DFT results

When ordered Mg0.5Cd0.5Te (I-42d) is calculated with PBEsol (remark: without LO-TO splitting), the highest zone-center phonon frequency is 255 cm-1.

When unstrained La2O3 (P-3m1) is measured, the highest zone-centre phonon is 408 cm⁻¹ (single crystal, Raman spectroscopy). We ran PBE on hexagonal lanthanum oxide (P-3m1) (under uniaxial strain of +2% in the [0001] direction) (remark: without LO-TO splitting) and found that its highest zone-center phonon frequency is 421 cm-1.